{"compound": "TiWAl₄", "space_group": "F222, #22", "method": "GGA-PBE", "DOS within ~0.2 eV of EF [states/eV per atom]": 0.875, "spin polarization near EF [%]": 3.67, "largest local spin magnetic moment μ_spin [Bohr magnetons]": 0.497}
{"compound": "TaNbO5", "space_group": "P2/m", "method": "GGA-PBEsol", "formation energy per atom [eV atom⁻¹]": -2.8}
{"compound": "In5AlSb6", "space_group": "P-4m2", "method": "PET-MAD-S 1.6 (machine-learned potential)", "formation energy per atom [eV atom⁻¹]": -0.2}
{"compound": "InGa3O6", "space_group": "Cm", "system": "+1.5% biaxial strain in the (010) plane", "method": "GGA-PBE", "maximum distance from Ga to its first-shell neighbors [angstrom]": 2.154, "perpendicular strain ε⊥ along the (010) normal [%]": -0.850}
{"compound": "WMo₂Si₆", "space_group": "C222, #21", "method": "rSCAN", "remark": "doubtful: the gap is so narrow that the bands may be crossed or inverted", "computed lowest direct band-gap energy E_dir [eV]": 0.661}
{"compound": "RhAg₃Sn₄", "space_group": "P2/m, #10", "method": "GGA-PBEsol", "density ρ [g cm⁻³]": 8.776, "mean nearest-neighbor separation [angstrom]": 2.722, "lattice constant a [angstrom]": 5.558, "lattice parameter b [angstrom]": 4.190, "lattice parameter c [angstrom]": 7.324, "∠(a, c) of the conventional cell [degrees]": 90.59}
{"compound": "Cd8SSe4Te3", "space_group": "P3m1", "method": "GGA-PBE", "remark": "doubtful: the gap is so narrow that the bands may be crossed or inverted", "computed VBM–CBM gap [eV]": 0.0}
{"compound": "TaWS4", "space_group": "P-6m2", "method": "PBE+D3(BJ)", "lattice constant a [angstrom]": 3.228, "lattice parameter c [angstrom]": 12.03, "density ρ [g cm⁻³]": 7.543, "mean nearest-neighbor separation [angstrom]": 2.436}
{"compound": "RhIrAl2", "space_group": "P4/mmm", "method": "r²SCAN", "DOS within ~0.2 eV of EF [states/eV per atom]": 0.255, "mean Fermi speed [10⁵ m/s]": 4.640}
{"compound": "MgGe₂O₅", "space_group": "P1̄, #2", "method": "LAK", "computed lowest direct band-gap energy E_dir [eV]": 3.794}
{"compound": "Sn₃Si₄Ge₇", "space_group": "R3m, #160", "system": "biaxial ε∥ = -0.8%, (0001) plane", "method": "GGA-PBE", "strain energy per atom [meV per atom]": 1.551, "mean in-plane stress σ∥ (positive = tensile) [GPa]": -1.148}
{"compound": "LiAgH2O2", "space_group": "Pma2", "system": "at 6 GPa", "method": "r2SCAN+D3(BJ)", "average electron effective mass [m_0]": 0.63}
{"compound": "NiPd", "space_group": "Pm3̄m, #221", "system": "external pressure of 1.5 GPa", "method": "GGA-PBEsol", "mean Fermi speed [10⁵ m/s]": 2.921, "spin polarization near EF [%]": -44.57, "elastic stiffness constant C11 [GPa]": 178.7, "elastic stiffness constant C12 [GPa]": 205.6, "elastic stiffness constant C44 [GPa]": 136.3, "largest local spin magnetic moment μ_spin [Bohr magnetons]": 0.677}
{"compound": "La2Ti2O7", "space_group": "Cmc21", "method": "r²SCAN", "volume [Å3/atom]": 13, "measured": "La2Ti2O7 (P21): volume = 12.65 Å³/atom (diffraction)"}
{"compound": "Be₃CaO₄", "space_group": "I4̄2m, #121", "method": "GGA-PBE", "formation energy per atom [eV atom⁻¹]": -2.5}
{"compound": "AlBNSb", "space_group": "P3m1, #156", "system": "external pressure of 5 GPa", "method": "GGA-PBE", "lattice constant a [angstrom]": 3.387, "lattice parameter c [angstrom]": 5.716, "density ρ [g cm⁻³]": 5.074, "mean nearest-neighbor separation [angstrom]": 1.844, "mean Sb-site bond distance (CN = 3) [angstrom]": 2.214}
{"compound": "Ge2Sb2SeSTe3", "space_group": "Cm", "system": "at 4 GPa", "method": "r²SCAN", "volume [Å3/atom]": 27}
{"compound": "ordered Hf₀.₅Ti₀.₅MoC₂", "space_group": "C2/m, #12", "system": "-2% uniaxial deformation along [010]", "method": "r²SCAN", "DOS within ~0.2 eV of EF [states/eV per atom]": 0.273, "strain energy per atom [meV per atom]": 6.991, "longitudinal stress in uniaxial tension (+) or compression (−) [GPa]": -10.71}
{"compound": "ordered SbAl₀.₅Ga₀.₅N₂", "space_group": "Pm, #6", "method": "SevenNet-l3i5 (machine-learned potential)", "formation energy per atom [eV atom⁻¹]": -0.2}
{"compound": "lanthanum niobate", "space_group": "P4̄m2, #115", "system": "external pressure of 12 GPa", "method": "GGA-PBEsol", "lattice constant a [angstrom]": 3.546, "lattice parameter c [angstrom]": 5.537, "density ρ [g cm⁻³]": 7.056, "mean nearest-neighbor separation [angstrom]": 2.133, "mean La-site bond distance (CN = 8) [angstrom]": 2.395, "measured": "LaNbO4 (monoclinic, C2/c) at ambient pressure: density = 5.906 g/cm³ (powder, X-ray density, XRD unit cell)"}
{"compound": "Janus SnSSe", "space_group": "P3m1", "method": "MACE-MPA-0+D3(BJ) (machine-learned potential)", "Hill shear modulus [GPa]": 19.48, "aggregate Young's modulus Y (VRH) [GPa]": 48.67, "elastic stiffness constant C11 [GPa]": 109.7, "elastic stiffness constant C12 [GPa]": 37.78, "elastic stiffness constant C13 [GPa]": 8.33, "elastic stiffness constant C33 [GPa]": 30.37}
{"compound": "TiVO₄", "space_group": "Imm2, #44", "method": "revTPSS", "remark": "doubtful: it includes the strain energy of another functional's geometry", "formation energy per atom [eV atom⁻¹]": -2.6}
{"compound": "trigonal tellurium", "system": "biaxial ε∥ = +1%, (0001) plane", "method": "GGA-PBEsol", "remark": "without LO-TO splitting", "highest Γ-point phonon frequency [cm⁻¹]": 127, "measured": "unstrained Te (P3221): highest zone-centre phonon = 141 cm⁻¹ (Raman at room temperature)"}
{"compound": "ordered W₀.₅Mo₀.₅S₂", "system": "2D sheet, -1% equibiaxial in-plane strain", "method": "PET-OMAD-S (machine-learned potential)", "min. optical phonon freq. at Γ (imag. as negative) [cm⁻¹]": 141.5}
{"compound": "Pb2SnSe2Te", "space_group": "Imm2", "method": "GGA-PBE", "computed VBM–CBM gap [eV]": 0.0}
{"compound": "K₂AuPCl₆", "space_group": "Fm3̄m, #225", "method": "PET-OMat-S (machine-learned potential)", "formation energy per atom [eV atom⁻¹]": -1.1}
{"compound": "ordered Ta₀.₅Nb₀.₅C", "space_group": "R3̄m, #166", "system": "+0.75% uniaxial deformation along [0001]", "method": "r²SCAN", "volume [Å3/atom]": 11}
{"compound": "GaB5N5P", "space_group": "Cm", "method": "PBE+D3(BJ)", "Ga-site bond distance averaged over the first neighbor shell [angstrom]": 1.921}
{"compound": "NaV₂O₄", "space_group": "Pmmn, #59", "method": "PBE+U", "volume [Å3/atom]": 13, "measured": "NaV2O4 (C2/c): volume = 11.58 Å³/atom (293 K, diffraction)"}
{"compound": "InCl3", "space_group": "P-3m1", "system": "at 12 GPa", "method": "GGA-PBEsol", "volume [Å3/atom]": 20}
{"compound": "CoNiCu2", "space_group": "Pmm2", "method": "EAM (force field)", "remark": "without LO-TO splitting", "highest Γ-point phonon frequency [cm⁻¹]": 302}
{"compound": "ordered Mg₀.₅Hg₀.₅S", "space_group": "P4/mmm, #123", "method": "r²SCAN", "formation energy per atom [eV atom⁻¹]": -0.8}